Simulation summary

| crystal | symmetry | system | theory | remark | result | expt. |
|---|---|---|---|---|---|---|
| cubic lead titanate | No. 221 | - | r²SCAN | - | theoretical density 8.230 g/cc; average nearest-neighbor distance 2.133 Å; a-axis lattice constant 3.940 Å; ⟨d$_{NN}$⟩ (Pb site, 12-fold coordination) 2.786 Å | a = 3.97 Å (cubic); PbTiO3 (perovskite, P4mm): density = 8.014 g/cm³ (from unit-cell volume) |
| AlIn4GaTe3Se3 | - | sheet, +0.75% biaxial strain in its plane | r²SCAN | doubtful | E$_{vac}$ − E$_{VBM}$ 5.7 eV | - |
| InGaCdO4 | R3m | - | PBEsol+D3(BJ) | - | calculated bandgap energy 0.5 eV | - |
| Zn$_6$STe$_5$ | No. 115 | - | PET-MAD-S 1.6 (machine-learned potential) | - | E$_f$ -0.6 eV per atom | - |
| AlGaO$_3$ | No. 8 | - | GGA-PBE | - | E$_f$ -2.4 eV per atom | - |
| ordered Hf$_{0.25}$Zr$_{0.75}$O$_2$ | No. 115 | - | GGA-PBE | - | calculated lowest direct band-gap energy E$_{dir}$ 3.950 eV | - |
| sodium iron arsenide (NaFeAs) | No. 129 | - | WC | doubtful | lowest optical phonon frequency at Γ (imaginary shown as negative) 139.3 cm^-1 | - |
| SnCd$_2$Ag$_4$In | No. 166 | - | PET-OMAD-S (machine-learned potential) | without LO-TO splitting | top zone-centre optical mode 128 cm^-1 | - |
| PdNa$_2$C$_2$ | No. 164 | +2.4% biaxial strain in the (0001) plane | GGA-PBEsol | - | lowest optical phonon frequency at Γ (imaginary shown as negative) 81.48 cm^-1 | - |
| BaSrTi2O6 | I4mm | - | rigid-ion Morse (force field) | doubtful | mean atomic volume 12 Å^3/atom | - |
| NiAs-type chromium monotelluride | No. 194 | no spin | GGA-PBE | - | mean atomic volume 19 Å^3/atom | CrTe (P63/mmc): volume = 21.31 Å³/atom (diffraction) |
| Mn$_2$Na$_2$Ge$_2$O$_7$ | No. 162 | - | r²SCAN | - | magnetic moment per atom 0.0 Bohr magnetons per atom | - |
| Mn$_2$PtFe | No. 216 | - | SevenNet-0 (machine-learned potential) | - | E$_f$ -0.1 eV per atom | - |
| TiMg$_2$GeO$_6$ | No. 146 | - | GGA-PBEsol | without LO-TO splitting | top zone-centre optical mode 694 cm^-1 | - |
| TiZrBa$_2$O$_6$ | No. 25 | - | GGA-PBEsol | doubtful: the result may have an error that comes from the set-up or the analysis | m$_e$* 0.93 mₑ | - |
| NiCoFe | No. 156 | +0.5% biaxial strain in the (0001) plane | PET-OMat-S (machine-learned potential) | - | mean atomic volume 11 Å^3/atom | - |
| MoZr$_2$MnB$_8$ | No. 47 | - | PET-OMat-S (machine-learned potential) | - | mean atomic volume 9 Å^3/atom | - |
| Ca2SbF | R-3m | - | HSE06@PBE | - | calculated lowest direct band-gap energy E$_{dir}$ 1.429 eV | - |
| ordered Ge$_{0.5}$Si$_{0.5}$C | No. 187 | +0.75% biaxial strain in the (0001) plane | PBE+D3(BJ) | - | mean atomic volume 15 Å^3/atom | - |
| NbTa$_2$SbO$_{10}$ | No. 6 | - | GGA-PBE | - | E$_f$ -2.4 eV per atom | - |
| titanium (Ti) | No. 225 | - | GGA-PBE | - | theoretical density 4.568 g/cc; average nearest-neighbor distance 2.909 Å; a-axis lattice constant 4.113 Å; minimum nearest-neighbour distance for Ti 2.909 Å | Ti (P63/mmc): density = 4.5 g/cm³ (298 K); Ti (fcc, Fm-3m): a = 4.116 Å (film, nanostructure, nanocrystalline, ECR plasma sputtered on NaCl, X-ray and electron diffraction) |
| Fe$_4$MnSiP$_2$ | No. 140 | - | GGA-PBE | - | mean atomic volume 11 Å^3/atom | - |
| ordered Si$_{0.5}$Sn$_{0.5}$ | No. 187 | - | WC | - | mean atomic volume 26 Å^3/atom | - |
| Ni6TlAlN2 | P4/mmm | +2.25% biaxial strain in the (001) plane | GGA-PBEsol | - | (001) out-of-plane strain -2.089 % | - |